DFT results

According to DFT (PBEsol), MnP-type NiSi [Pnma] (-3% uniaxial strain along [001]) has an electron-phonon coupling constant λ of 0.192 and an electrons' mean free path at 300 K of 17.01 nm. At the HISS level, La2NiGaC [P4/mmm] shows a computed band gap of 0.00 eV. According to r2SCAN meta-GGA, InBPSb [Pmm2] has a volume of 21.5 Å³/atom. At the SevenNet-0 (machine-learned potential) level, InAl₃P₂Sb₂ [Cm] (+1.5% shear strain between [010] and [001]) (remark: without LO-TO splitting) shows a highest zone-center phonon frequency of 366 cm-1. At the DFT-LDA level, Ba2HfS4 [I4/mmm] shows a formation energy of -2.09 eV/atom. According to r2SCAN+rVV10, D022 VNi₃ (+2.25% shear strain between [100] and [001]) has a density of states within about 0.2 eV of the Fermi level of 0.608 states/eV per atom, a mean Fermi velocity of 2.933 10⁵ m/s, an energy relative to the unstrained cell of 2.667 meV/atom and a shear stress of 3.525 GPa. At the DFT (PBEsol) level, Ba₂GeO₄ [I4/mmm] (remark: doubtful) shows a lattice thermal conductivity along the c axis at 300 K of 4.458 W/(m K). According to SOGGA11, Pd₆In₃Mg₂Ga [Cmmm] has a volume of 17.2 Å³/atom. At the r2SCAN meta-GGA level, Fr₂Ga₂P₂O [C2/m] shows a computed band gap of 1.39 eV. According to r2SCAN meta-GGA, WC-type RuB has a resistivity from phonons at 300 K (in the basal plane) of 4.961 μΩ cm, a resistivity from phonons at 300 K (along c) of 18.42 μΩ cm, an electron-phonon coupling constant λ of 0.238 and an electrons' mean free path at 300 K of 16.74 nm. At the DFT-LDA level, CdZn₃SeTe₃ [Amm2] shows a hole mass (harmonic mean over directions) of 0.175 m_e. At the r2SCAN meta-GGA level, SrMgAg₅ [I4̄m2] (+1.5% uniaxial strain along [001], other dimensions held) shows a lowest optical phonon at the zone centre (negative if imaginary) of 63.13 cm⁻¹. According to r2SCAN meta-GGA, Rh3P2 [P-4m2] has a density of states within about 0.2 eV of the Fermi level of 0.457 states/eV per atom, a Drude plasma energy (mean over directions) of 3.690 eV, a Drude plasma energy (in the basal plane) of 3.466 eV, a Drude plasma energy (along c) of 4.102 eV, a resistivity times mean free path, ρλ (mean over directions) of 15.51 10⁻¹⁶ Ω m² and a resistivity times mean free path, ρλ (in the basal plane) of 16.55 10⁻¹⁶ Ω m². At the optB88-vdW level, HgSb₂Se₂Cl₂ [C2/m] (+0.8% biaxial strain in the (001) plane) shows a computed smallest direct gap of 0.298 eV. According to DFT-LDA, Si [Ia3̄] (+1% biaxial strain in the (111) plane, other dimensions held) has an energy relative to the unstrained cell of 2.363 meV/atom and a mean in-plane stress, positive in tension of 2.129 GPa. At the MEAM (force field) level, FeMn₄ [I4/m] (at 8 GPa) shows a highest zone-centre vibration of the computed cell of 228.3 cm⁻¹. According to MACE-MPA-0 (machine-learned potential), Zr4SiGe3Te2Se2 [Fmm2] (remark: doubtful: it relaxed to a cell whose proportions differ from the given one's by over 8%) has a volume of 20.3 Å³/atom. According to PET-OMAD-S (machine-learned potential), Pb₂Sn₂Se₂TeS [Cm] (-0.8% uniaxial strain along [010]) has a volume of 27.8 Å³/atom. At the DFT (PBEsol) level, Mg7ZnSn4 [P-43m] (remark: without LO-TO splitting) shows a highest zone-center phonon frequency of 276 cm-1. At the r2SCAN meta-GGA level, Ti3Ni [P4/mmm] shows a density of 5.560 g/cm³, a mean distance to the nearest neighbour of 2.655 Å, a lattice constant a of 2.982 Å, a lattice constant c of 6.796 Å and a mean distance from the Ni site to its 12 nearest neighbours of 2.726 Å. According to r2SCAN meta-GGA, MgNi₃Sc₄ [Im3̄m] has a computed band gap of 0.00 eV. At the HSE06 hybrid DFT level, BaLaZn4 [P6/mmm] shows a volume of 26.3 Å³/atom. According to SevenNet-l3i5 (machine-learned potential), In₃TePS [P3m1] has a lowest optical phonon at the zone centre (negative if imaginary) of 48.51 cm⁻¹. According to vdW-DF2, CuAgSe₄O₁₀ [P1̄] has a volume of 16.3 Å³/atom. According to DFT-LDA, L21 ZrPd₂Sn has a density of states within about 0.2 eV of the Fermi level of 0.434 states/eV per atom and a mean Fermi velocity of 4.920 10⁵ m/s. According to r2SCAN meta-GGA, CuZr₂ [C2/m] (at 5 GPa) has a volume of 18.7 Å³/atom. Experimentally, CuZr2 (I4/mmm) at ambient pressure has a volume of 19.33 Å³/atom (diffraction). According to DD-r2SCANH, chalcopyrite BeSiAs₂ has a computed band gap of 1.74 eV. According to DFT (PBEsol), Sn2GeSi5 [Pm] (remark: without LO-TO splitting) has a highest zone-center phonon frequency of 456 cm-1. At the Stillinger-Weber (force field) level, Cd₂Zn₃SSe₄ [R3m] shows a shear modulus (Hill average) of 32.46 GPa, a Young's modulus (Hill average) of 83.31 GPa, an elastic constant C11 of 115.9 GPa, an elastic constant C12 of 43.48 GPa, an elastic constant C13 of 37.76 GPa and an elastic constant C33 of 107.8 GPa. At the HSE06 hybrid DFT level, Ga8Sb3As5 [I-4m2] (remark: doubtful: it includes the strain energy of another functional's geometry) shows an energy of mixing from GaAs and GaSb in the F-43m structure of 36.68 meV/atom. According to DFT (PBEsol), In4AlN5 [R3m] (-4.5% uniaxial strain along [1-100]) has a computed band gap of 0.00 eV. At the rVV10 level, BSe [Fmm2] (remark: without LO-TO splitting) shows a highest zone-center phonon frequency of 974 cm-1.